[PBEsol] trigonal Al3Ni2Ru (space group P-3m1, trigonal): ρ = 6.754 g/cm3, avg. NN distance rNN = 2.500 Å, a-axis lattice constant = 4.104 Å, cell parameter along the c axis = 5.047 Å, Ru–neighbour distance averaged over the 8 closest atoms = 2.528 Å, Ni–neighbour distance averaged over the 8 closest atoms = 2.512 Å
[LDA] antifluorite Na2Se: mean atomic volume = 25 Å^3/atom; vs observed: volume = 26.31 Å³/atom (diffraction)